DFT results

K2Sn2Si2O7 (space group P-3m1) was studied in HSE06@PBE, where its calculated lowest direct band-gap energy E$_{dir}$ equals 4.136 eV.

In experiments on CaO (Fm-3m) at ambient pressure, the smallest direct gap is 7.08 eV (assigned to Γ though others put the least direct gap at X, at an unstated temperature). Within PW91, rock-salt CaO (at a pressure of 0.5 GPa) is found to have a calculated lowest direct band-gap energy E$_{dir}$ of 4.077 eV.

Ba$_{2}$ZrTiO$_{6}$ (space group Fm$\bar{3}$m, No. 225) was studied in GGA-PBEsol, where its calculated lowest direct band-gap energy E$_{dir}$ equals 2.294 eV.

Within GW (G₀W₀@PBE), InAl$_{2}$Sb$_{3}$ (space group P3m1, No. 156) is found to have a calculated lowest direct band-gap energy E$_{dir}$ of 1.073 eV.

GeC (space group R$\bar{3}$m, No. 166) was studied in PBE0@PBE, where its calculated lowest direct band-gap energy E$_{dir}$ equals 3.071 eV.

Within GW (G₀W₀@PBE), Sb2SSeTe (space group R3m) (+0.75% biaxial strain in the (0001) plane) is found to have a calculated lowest direct band-gap energy E$_{dir}$ of 0.586 eV.

In experiments on unstrained RbBr (Fm-3m), the band gap is 7.5 eV (at an uncertain temperature). Within PBE+D3(BJ), rock-salt RbBr ((001) biaxial strain, ε = +1%) is found to have a calculated lowest direct band-gap energy E$_{dir}$ of 4.373 eV.

When HgS (P3121) is measured, the band gap is 2.0 eV (α (cinnabar, hexagonal)). Within GW (G₀W₀@PBEsol), cinnabar (HgS) (space group P3121) is found to have a calculated lowest direct band-gap energy E$_{dir}$ of 1.712 eV.